DFT (PBEsol) run on Ru2Si (P-62m) (remark: without LO-TO splitting) finished: highest-frequency Γ mode without LO–TO splitting = 469 cm^-1
hybrid DFT (HSE06) run on Rb3Al2GaBi3H3 (R3), +3% uniaxial strain along [1-100] (remark: without LO-TO splitting) finished: highest-frequency Γ mode without LO–TO splitting = 1605 cm^-1
hybrid DFT (HSE06) run on KInS (P21/m) (remark: without LO-TO splitting) finished: highest-frequency Γ mode without LO–TO splitting = 218 cm^-1
DFT-LDA run on cubic antiperovskite Sr3GeO (remark: without LO-TO splitting) finished: highest-frequency Γ mode without LO–TO splitting = 301 cm^-1
DFT (PBEsol) run on Na3AsSe4 (I-42m), in the Na3SbSe4 lattice (remark: without LO-TO splitting) finished: highest-frequency Γ mode without LO–TO splitting = 276 cm^-1
DFT (PBEsol) run on Pb4SnSe2Te3 (R3m) (remark: without LO-TO splitting) finished: highest-frequency Γ mode without LO–TO splitting = 139 cm^-1
MACE-MPA-0 (machine-learned potential) run on Ir3Ni (R-3m) (remark: without LO-TO splitting) finished: highest-frequency Γ mode without LO–TO splitting = 225 cm^-1
DFT (PBEsol) run on SrBi2HfO6 (R3), at 9 GPa (remark: without LO-TO splitting) finished: highest-frequency Γ mode without LO–TO splitting = 656 cm^-1
DFT (r2SCAN) run on LuAgS2 (C2) (remark: without LO-TO splitting) finished: highest-frequency Γ mode without LO–TO splitting = 299 cm^-1
DFT (r2SCAN) run on Ti2AgB2 (Cmmm) (remark: without LO-TO splitting) finished: highest-frequency Γ mode without LO–TO splitting = 892 cm^-1
hybrid DFT (HSE06) run on In4NAs2Bi (I-4) (remark: without LO-TO splitting) finished: highest-frequency Γ mode without LO–TO splitting = 459 cm^-1
r²SCAN+D3(BJ) run on CdI2-type silicon disulfide, +2.25% uniaxial strain parallel to [11-20] (remark: without LO-TO splitting) finished: highest-frequency Γ mode without LO–TO splitting = 569 cm^-1 [expt.: unstrained SiS2 (bulk chain structure of edge-sharing tetrahedra, Ibam): highest zone-centre phonon 630 cm⁻¹ (Raman)]
BLYP run on wurtzite MgSe (P63mc), -3% biaxial strain in the (10-10) plane (remark: without LO-TO splitting) finished: highest-frequency Γ mode without LO–TO splitting = 288 cm^-1
DFT (r2SCAN) run on CsAgI2 (P4/nmm), in the CsAgBr2 lattice (remark: without LO-TO splitting) finished: highest-frequency Γ mode without LO–TO splitting = 165 cm^-1
r²SCAN+rVV10 run on In4SSe (C2/m) (remark: without LO-TO splitting) finished: highest-frequency Γ mode without LO–TO splitting = 180 cm^-1
Stillinger-Weber (force field) run on HgZn5Se2Te4 (P3m1) (remark: without LO-TO splitting) finished: highest-frequency Γ mode without LO–TO splitting = 304 cm^-1
DFT (PBEsol) run on Ba2Ag5LaSe5S (Cm), under biaxial strain of +0.5% in the (010) plane (remark: without LO-TO splitting) finished: highest-frequency Γ mode without LO–TO splitting = 227 cm^-1
DFT (r2SCAN) run on CdAs2 (cadmium diarsenide) (I4122), +1.6% [001] uniaxial strain, lateral dimensions fixed (remark: without LO-TO splitting) finished: highest-frequency Γ mode without LO–TO splitting = 252 cm^-1
DFT (r2SCAN) run on Ca2ScIO6 (R3) (remark: without LO-TO splitting) finished: highest-frequency Γ mode without LO–TO splitting = 659 cm^-1
PET-OMAD-S (machine-learned potential) run on YScCTe (P-6m2) (remark: without LO-TO splitting) finished: highest-frequency Γ mode without LO–TO splitting = 467 cm^-1
hybrid DFT (HSE06) run on Mg2AuGaSe4 (I-42m) (remark: without LO-TO splitting) finished: highest-frequency Γ mode without LO–TO splitting = 282 cm^-1
r²SCAN+D3(BJ) run on SnPt2Se6 (P-3m1) (remark: without LO-TO splitting) finished: highest-frequency Γ mode without LO–TO splitting = 262 cm^-1
r²SCAN+D3(BJ) run on HfZrS2Te2 (Cm), under biaxial strain of +1% in the (100) plane (remark: without LO-TO splitting) finished: highest-frequency Γ mode without LO–TO splitting = 303 cm^-1
PET-OMat-S (machine-learned potential) run on Cs2AgIrCl6 (P-3m1) (remark: without LO-TO splitting) finished: highest-frequency Γ mode without LO–TO splitting = 296 cm^-1
DFT (PBEsol) run on Zr2PdAl3 (R-3m), -1.5% uniaxial strain parallel to [1-100] (remark: without LO-TO splitting) finished: highest-frequency Γ mode without LO–TO splitting = 467 cm^-1
DFT (PBEsol) run on CsRbLi2I4 (Imm2), -1% biaxial strain in the (100) plane (remark: without LO-TO splitting) finished: highest-frequency Γ mode without LO–TO splitting = 330 cm^-1
DFT (PBEsol) run on Ti3Mg2 (R-3m), under biaxial strain of -2.4% in the (0001) plane (remark: without LO-TO splitting) finished: highest-frequency Γ mode without LO–TO splitting = 319 cm^-1
DFT-LDA run on NiAs-type CoSb (P63/mmc) (remark: without LO-TO splitting) finished: highest-frequency Γ mode without LO–TO splitting = 289 cm^-1
DFT (PBEsol) run on Ta2Co3Cu (R-3m) (remark: without LO-TO splitting) finished: highest-frequency Γ mode without LO–TO splitting = 397 cm^-1
r²SCAN+D3(BJ) run on CN2OS2 (P212121), at 2 GPa (remark: without LO-TO splitting) finished: highest-frequency Γ mode without LO–TO splitting = 2224 cm^-1
DFT (PBEsol) run on BAl3P3Sb (P3m1) (remark: without LO-TO splitting) finished: highest-frequency Γ mode without LO–TO splitting = 662 cm^-1
PET-MAD-S 1.6 (machine-learned potential) run on Zr2Al (P63/mmc), in the Ti2Al lattice (remark: without LO-TO splitting) finished: highest-frequency Γ mode without LO–TO splitting = 412 cm^-1